First-principles data

D024 HfPd3 (space group P63/mmc, no. 194) by r2SCAN meta-GGA => formation energy -0.89 eV per atom [observed: formation enthalpy -354 kJ/mol]
TaNbC2 (space group P-6m2), Mo substituting for Nb, 1 in 9 by PET-OMat-S (machine-learned potential) => substitution energy -0.29 eV